Simulation summary

Co2NiAgAl4 intermetallic (Pmmm, no. 47) (-1.5% uniaxial deformation along [100]) was studied in GGA-PBEsol, where its average volume per atom equals 12.5 Å³/atom.

Within GGA-PBE, the iron cobalt boride FeCoB2 (Amm2, no. 38) is found to have an average volume per atom of 7.9 Å³/atom.

Within GGA-PBEsol, CGe7 (P3m1, no. 156) is found to have an average volume per atom of 20.1 Å³/atom.

Within SevenNet-0 (machine-learned potential), Cu2ZnSnS4 (I-4) is found to have an average volume per atom of 20.4 Å³/atom. Experimentally, Cu2ZnSnS4 (I-4) has a volume of 20.02 Å³/atom (293 K, diffraction).

Ag4PSbSr (R3m, no. 160) was studied in GGA-PBEsol, where its average volume per atom equals 20.8 Å³/atom.

yuanjiangite (AuSn) was studied in LAK, where its average volume per atom equals 25.0 Å³/atom. Experiment gives it a volume of 22.35 Å³/atom (diffraction).

Within GGA-PBEsol, merenskyite (palladium ditelluride) (+2% uniaxial deformation along [1-100]) is found to have an average volume per atom of 24.0 Å³/atom. In experiments on unstrained PdTe2 (P-3m1), the volume is 23.90 Å³/atom (113 K, diffraction).

cubic silver oxide (Pn-3m, no. 224) was studied in GGA-PBEsol, where its average volume per atom equals 17.4 Å³/atom. In experiments on Ag2O (Pn-3m), the volume is 17.50 Å³/atom (diffraction).

GaH3O3 (P2_1/c, no. 14) was studied in PET-OMat-S+D3(BJ) (machine-learned potential), where its average volume per atom equals 7.9 Å³/atom.

Within MACE-MPA-0 (machine-learned potential), SrHfMn2Ga10 intermetallic (Pmmm, no. 47) is found to have an average volume per atom of 18.2 Å³/atom.

Within PET-OMat-S (machine-learned potential), CoV2S2Se2 (Cm) (+0.5% biaxial strain in the (001) plane) is found to have an average volume per atom of 15.8 Å³/atom.

Within GGA-PBEsol, cesium germanium chloride (CsGeCl3) (R3m, no. 160) is found to have an average volume per atom of 29.5 Å³/atom.

HgSeSnTe (Pmm2, no. 25) was studied in PBE+SOC, where its average volume per atom equals 29.9 Å³/atom.

Hf3ZrO8 (P-4m2) was studied in r²SCAN, where its average volume per atom equals 11.0 Å³/atom.

Within GGA-PBE, ordered Zr0.5Ti0.5Si0.75Ge0.25 (Pm, no. 6) (under biaxial strain of +1.2% in the (100) plane) is found to have an average volume per atom of 17.0 Å³/atom.

Within LAK, hcp Ir (P63/mmc) (-2% biaxial strain in the (0001) plane) is found to have an average volume per atom of 14.4 Å³/atom. Measurements on unstrained Ir (Fm-3m) find a volume of 14.15 Å³/atom (diffraction).